DFT results

Calculations on half-Heusler DyPtBi (biaxial ε∥ = -1.5%, (001) plane) with GGA-PBE yield a ρ of 12.24 g/cm³, a ⟨dNN⟩ of 2.923 angstrom, a shortest Dy–neighbor distance in the first coordination shell of 2.923 angstrom, a maximum first-shell Dy–neighbour separation r_max of 2.923 angstrom and a perpendicular strain ε⊥ along the (001) normal of 1.667 %. Calculations on SbNbO4 (Pnna) with GGA-PBEsol yield a ρ of 5.671 g/cm³, a ⟨dNN⟩ of 1.943 angstrom, a unit cell dimension a of 5.574 angstrom, a b lattice parameter of 11.82 angstrom, a c-axis lattice parameter of 4.956 angstrom and an average distance from the Sb site to its 4 nearest neighbors of 2.128 angstrom. Measurements on SbNbO4 (stibiocolumbite, Pna21) find a density of 5.68 g/cm³ (calculated from unit cell, X-ray). Calculations on WZr3Si4 (Pm) with GGA-PBE yield a ρ of 7.067 g/cm³, a ⟨dNN⟩ of 2.568 angstrom, a unit cell dimension a of 5.196 angstrom, a b lattice parameter of 3.803 angstrom, a c-axis lattice parameter of 6.777 angstrom and a β angle of the conventional unit cell of 91.28 degrees. With GGA-PBE, we obtain for TiSi2O6 (C2) a ρ of 2.399 g/cm³, a ⟨dNN⟩ of 1.653 angstrom, a unit cell dimension a of 9.480 angstrom, a b lattice parameter of 5.059 angstrom, a c-axis lattice parameter of 5.775 angstrom and a β angle of the conventional unit cell of 91.16 degrees. Calculations on ZrGe2N4 (R3m) with GGA-PBEsol yield a ρ of 6.118 g/cm³, a ⟨dNN⟩ of 1.973 angstrom, a unit cell dimension a of 6.028 angstrom and a Zr-site bond distance averaged over the first neighbor shell of 2.112 angstrom. Calculations on PtCu (P4/mmm) with GGA-PBEsol yield a ρ of 16.10 g/cm³, a ⟨dNN⟩ of 2.630 angstrom, a unit cell dimension a of 2.737 angstrom, a c-axis lattice parameter of 3.563 angstrom and a shortest distance between platinum and a neighbouring atom of 2.630 angstrom. As measured, PtCu (rhombohedral mineral, R-3m) has a density of 15.63 g/cm³ (calculated from X-ray cell). Calculations on L12 ZrRh3 with GGA-PBEsol yield a ρ of 11.15 g/cm³, a ⟨dNN⟩ of 2.761 angstrom, a unit cell dimension a of 3.905 angstrom and an average distance from the Zr site to its 12 nearest neighbors of 2.761 angstrom. Experiment gives it a = 3.926 Å (Cu3Au type). With GGA-PBE, we obtain for CSiO4 (P-3m1) a ρ of 2.040 g/cm³, a ⟨dNN⟩ of 1.468 angstrom, a unit cell dimension a of 4.911 angstrom, a c-axis lattice parameter of 8.113 angstrom and an average distance from the C site to its 4 nearest neighbors of 1.446 angstrom. Calculations on LiAuClI (Pmm2) with PBE+D3(BJ) yield a ρ of 5.810 g/cm³, a ⟨dNN⟩ of 2.510 angstrom, a unit cell dimension a of 4.319 angstrom, a b lattice parameter of 4.642 angstrom, a c-axis lattice parameter of 5.222 angstrom and an average distance from the Li site to its 2 nearest neighbors of 2.367 angstrom. Calculations on ZnTe (P6_422) with GGA-PBE yield a ρ of 6.068 g/cm³, a ⟨dNN⟩ of 2.707 angstrom, a unit cell dimension a of 4.336 angstrom, a c-axis lattice parameter of 9.731 angstrom and a shortest distance between zinc and a neighbouring atom of 2.707 angstrom. In experiments on ZnTe (cubic, F-43m), the density is 5.636 g/cm³ (single crystal, 298 K). With GGA-PBEsol, we obtain for Fe7Co (Cmmm) a ρ of 8.534 g/cm³, a ⟨dNN⟩ of 2.420 angstrom, a unit cell dimension a of 5.590 angstrom, a b lattice parameter of 7.916 angstrom, a c-axis lattice parameter of 3.956 angstrom and an average distance from the Co site to its 8 nearest neighbors of 2.422 angstrom. Calculations on CoPt2Si6 (I4/mmm) with GGA-PBEsol yield a ρ of 7.768 g/cm³, a ⟨dNN⟩ of 2.395 angstrom, a unit cell dimension a of 3.883 angstrom, a c-axis lattice parameter of 17.51 angstrom and an average distance from the Pt site to its 8 nearest neighbors of 2.482 angstrom. Calculations on LaCaBi (I4/mmm) with GGA-PBEsol yield a ρ of 6.720 g/cm³, a ⟨dNN⟩ of 3.248 angstrom, a unit cell dimension a of 4.641 angstrom, a c-axis lattice parameter of 17.81 angstrom and an average distance from the La site to its 8 nearest neighbors of 3.350 angstrom. With GGA-PBE, we obtain for PbSb (I-4m2) a ρ of 8.623 g/cm³, a ⟨dNN⟩ of 3.223 angstrom, a unit cell dimension a of 6.236 angstrom, a c-axis lattice parameter of 3.258 angstrom and an average distance from the Sb site to its 6 nearest neighbors of 3.234 angstrom. Calculations on IrRu3Si4 (Pm) with GGA-PBEsol yield a ρ of 9.431 g/cm³, a ⟨dNN⟩ of 2.429 angstrom, a unit cell dimension a of 5.732 angstrom, a b lattice parameter of 2.943 angstrom, a c-axis lattice parameter of 6.343 angstrom and a β angle of the conventional unit cell of 90.25 degrees. With GGA-PBEsol, we obtain for Sr2ZrTiO6 (Fm-3m) a ρ of 5.276 g/cm³, a ⟨dNN⟩ of 2.137 angstrom, a unit cell dimension a of 8.024 angstrom and an average distance from the Sr site to its 8 nearest neighbors of 2.838 angstrom. Calculations on TlAu3NI (P3m1) with GGA-PBEsol yield a ρ of 9.826 g/cm³, a ⟨dNN⟩ of 2.374 angstrom, a unit cell dimension a of 5.683 angstrom, a c-axis lattice parameter of 5.657 angstrom and an average distance from the Tl site to its 12 nearest neighbors of 3.416 angstrom. With GGA-PBEsol, we obtain for Sn2Cu (Fm-3m) a ρ of 7.649 g/cm³, a ⟨dNN⟩ of 2.769 angstrom, a unit cell dimension a of 6.394 angstrom and an average distance from the Sn site to its 4 nearest neighbors of 2.769 angstrom. Calculations on B20 NiSi (P213) (-1.2% uniaxial strain along [001]) with GGA-PBEsol yield a ρ of 6.470 g/cm³, a ⟨dNN⟩ of 2.341 angstrom, a shortest Ni–neighbor distance in the first coordination shell of 2.341 angstrom, a maximum first-shell Ni–neighbour separation r_max of 2.425 angstrom and an avg. transverse strain εT of 0.504 %. In the lab, unstrained NiSi (Pnma) shows a density of 5.93 g/cm³. With GGA-PBE, we obtain for ordered Ga0.5Al0.5N (Pmn2_1) a ρ of 4.615 g/cm³, a ⟨dNN⟩ of 1.918 angstrom, a unit cell dimension a of 3.166 angstrom, a b lattice parameter of 6.333 angstrom, a c-axis lattice parameter of 4.477 angstrom and an average distance from the N site to its 4 nearest neighbors of 1.939 angstrom. Calculations on EuPd2PAs (P4mm) with GGA-PBE yield a ρ of 8.340 g/cm³, a ⟨dNN⟩ of 2.598 angstrom, a unit cell dimension a of 4.181 angstrom, a c-axis lattice parameter of 5.362 angstrom and an average distance from the Eu site to its 16 nearest neighbors of 3.302 angstrom. Calculations on ZrSi2O6 (C2) with GGA-PBEsol yield a ρ of 2.861 g/cm³, a ⟨dNN⟩ of 1.662 angstrom, a unit cell dimension a of 9.922 angstrom, a b lattice parameter of 4.904 angstrom, a c-axis lattice parameter of 5.811 angstrom and a β angle of the conventional unit cell of 92.26 degrees. With GGA-PBE, we obtain for simple cubic As a ρ of 6.053 g/cm³, a ⟨dNN⟩ of 2.739 angstrom, a unit cell dimension a of 2.739 angstrom and an average distance from the As site to its 6 nearest neighbors of 2.739 angstrom. In experiments on As (grey metallic (rhombohedral), R-3m), the density is 5.72 g/cm³. With PBE+D3(BJ), we obtain for Sn2Ge2S7Se (P3m1) a ρ of 4.467 g/cm³, a ⟨dNN⟩ of 2.518 angstrom, a unit cell dimension a of 3.562 angstrom, a c-axis lattice parameter of 23.21 angstrom and an average distance from the Ge site to its 6 nearest neighbors of 2.463 angstrom. With r²SCAN, we obtain for K3TaO8 (I-42m) a ρ of 3.924 g/cm³, a ⟨dNN⟩ of 1.847 angstrom, a unit cell dimension a of 6.817 angstrom, a c-axis lattice parameter of 7.762 angstrom and a K-site bond distance averaged over the first neighbor shell of 2.916 angstrom. Experimentally, it has a = 6.8 Å (powder X-ray diffraction). With GGA-PBE, we obtain for HfNb3C4 (P-43m) a ρ of 7.209 g/cm³, a ⟨dNN⟩ of 2.103 angstrom, a unit cell dimension a of 4.882 angstrom and an average distance from the Nb site to its 4 nearest neighbors of 2.092 angstrom. Calculations on TaWSe2Te2 (P3m1) with PBE+D3(BJ) yield a ρ of 9.517 g/cm³, a ⟨dNN⟩ of 2.630 angstrom, a unit cell dimension a of 3.455 angstrom, a c-axis lattice parameter of 13.13 angstrom and an average distance from the Ta site to its 6 nearest neighbors of 2.678 angstrom. With GGA-PBEsol, we obtain for half-Heusler YPdBi (F-43m) a ρ of 9.243 g/cm³, a ⟨dNN⟩ of 2.868 angstrom, a unit cell dimension a of 6.623 angstrom and an average distance from the Pd site to its 8 nearest neighbors of 2.868 angstrom. Experimentally, it has a = 6.638 Å (half-Heusler C1b, powder XRD). Calculations on In2ScN3 (Cmc21) with GGA-PBE yield a ρ of 5.628 g/cm³, a ⟨dNN⟩ of 2.134 angstrom, a unit cell dimension a of 10.70 angstrom, a b lattice parameter of 6.165 angstrom, a c-axis lattice parameter of 5.667 angstrom and an average distance from the Sc site to its 4 nearest neighbors of 2.112 angstrom. With GGA-PBEsol, we obtain for rutile HfO2 (P42/mnm) a ρ of 9.444 g/cm³ and a c-axis lattice parameter of 3.198 angstrom. In the lab, HfO2 (tetragonal, P42/nmc) shows a density of 10.1 g/cm³. With GGA-PBE, we obtain for HfGeZr2S8 (P-42m) a ρ of 4.777 g/cm³, a ⟨dNN⟩ of 2.438 angstrom, a unit cell dimension a of 6.230 angstrom, a c-axis lattice parameter of 6.180 angstrom and a S-site bond distance averaged over the first neighbor shell of 2.492 angstrom. Calculations on YHfN2 (P4/mmm) with GGA-PBEsol yield a ρ of 9.733 g/cm³, a ⟨dNN⟩ of 2.323 angstrom, a unit cell dimension a of 3.293 angstrom, a c-axis lattice parameter of 4.647 angstrom and an average distance from the Y site to its 6 nearest neighbors of 2.327 angstrom.